Calculated properties

Formula  Space group  System  Functional  Remark  Result  observed
rocksalt aluminum phosphide  -  -  PBE  -  cell volume per atom 16.4 Å³/atom  -
monoclinic Mn3SSe2  C2/m  under biaxial strain of +4.5% in the (010) plane  HSE06  -  magnetization M 0.00 Bohr magnetons per atom  -
trigonal intermetallic HfCo2Cu  P3m1  -  MACE-MPA-0 (machine-learned potential)  -  cell volume per atom 13.9 Å³/atom  -
orthorhombic Na4SeSO8  F222  uniaxial strain ε = -2.4% along [100]  r²SCAN+D3(BJ)  doubtful  mh* (harmonic average over directions) 4.443 m_e  -
Hf3Mo2CrN6  P3m1  -  PBEsol  not the ground state  a-axis lattice constant 2.957 Å; cell length c 16.72 Å; theoretical density 11.33 g/cm^3; mean nearest-neighbor separation 2.180 Å; shortest bond length from Hf to its first coordination sphere 2.216 Å; maximum first-shell Hf–neighbour separation r_max 2.269 Å  -
cubic intermetallic SrTl  Pm-3m  under biaxial strain of -1.2% in the (001) plane  MACE-MPA-0 (machine-learned potential)  without LO-TO splitting  highest-frequency Γ mode without LO–TO splitting 85 cm⁻¹  -
CaCl2-type calcium bromide  -  under biaxial strain of -1.2% in the (100) plane  PBEsol  -  cell volume per atom 31.6 Å³/atom  unstrained CaBr2 (Pnnm): volume = 32.74 Å³/atom (diffraction)
cubic intermetallic TiMoHf2  Fm-3m  -  PET-OMat-S (machine-learned potential)  -  longitudinal wave velocity of the polycrystalline aggregate 3.655 km s⁻¹; aggregate shear-wave velocity VS 1.405 km s⁻¹; Debye characteristic temperature from elastic data 177.9 K  -
trigonal Hf3S5Se  P3m1  -  PET-OMat-S+D3(BJ) (machine-learned potential)  -  cell volume per atom 22.0 Å³/atom  -
cubic rubidium lead bromide  -  at a pressure of 4 GPa  PBEsol  -  cell volume per atom 35.3 Å³/atom  -
In6P3AsSb2  Pm  -  SevenNet-0 (machine-learned potential)  -  arithmetic mean of the Voigt and Reuss shear moduli 15.52 GPa; VRH-averaged elastic modulus E 41.49 GPa; Poisson's ratio (Hill) 0.337; empirical Vickers hardness estimate 2.343 GPa; longitudinal wave velocity of the polycrystalline aggregate 3.532 km s⁻¹; aggregate shear-wave velocity VS 1.752 km s⁻¹  -
tetragonal intermetallic RhCuAl4  P4/mmm  at a pressure of 12 GPa  PBEsol  -  average DOS within approximately ±0.2 eV of the Fermi level 0.421 states/eV per atom  -